DFT results

With DFT (r2SCAN), we obtain for Y2Zn17 (space group R-3m) a volume of 15.4 Å³/atom. In experiments on Y2Zn17 (R-3m), the volume is 16.07 Å³/atom (diffraction). Calculations on Li7Cr2O6F3 (space group C2/m) with DFT (r2SCAN) yield a volume of 8.2 Å³/atom. With DFT (r2SCAN), we obtain for lithium zinc arsenide (LiZnAs) (space group Pnma) a volume of 17.0 Å³/atom. Calculations on BaHg5Te (space group P4/nmm) with r²SCAN+rVV10 yield a volume of 30.1 Å³/atom. Calculations on Li2HgSn (space group I4/mmm) with DFT-LDA yield a volume of 17.8 Å³/atom. With r²SCAN+rVV10, we obtain for Cs2Ti3O7 (space group C2/c) a volume of 19.4 Å³/atom. Calculations on LiLu2Ir (space group Fm-3m) with DFT (PBEsol) yield a volume of 18.9 Å³/atom. Calculations on Y2IrPtP2 (space group Imm2) (spin-restricted) with DFT (r2SCAN) yield a volume of 18.9 Å³/atom. Calculations on K2Li2Be3F10 (space group P2_12_12) with r²SCAN+rVV10 yield a volume of 14.9 Å³/atom. Calculations on Sn2Sb2Se5 (space group C2/m) with r²SCAN+rVV10 yield a volume of 27.8 Å³/atom. Calculations on Ga2GeSi3P2 (space group R3m) with DFT (r2SCAN) yield a volume of 20.5 Å³/atom. Calculations on Lu2Hf2TaAg3 (space group P4/nmm) with DFT (r2SCAN) yield a volume of 20.9 Å³/atom. With DFT (PBE), we obtain for CsMo3S3 (space group P6_3/m) a volume of 24.9 Å³/atom. Calculations on MgTlIn2 (space group P4/mmm) with DFT (PBEsol) yield a volume of 24.6 Å³/atom. Calculations on Ni2Po2F (space group R-3m) with DFT (r2SCAN) yield a volume of 18.6 Å³/atom. Calculations on Ca3Y5As4 (space group R-3m) (spin-restricted) with DFT (r2SCAN) yield a volume of 31.3 Å³/atom.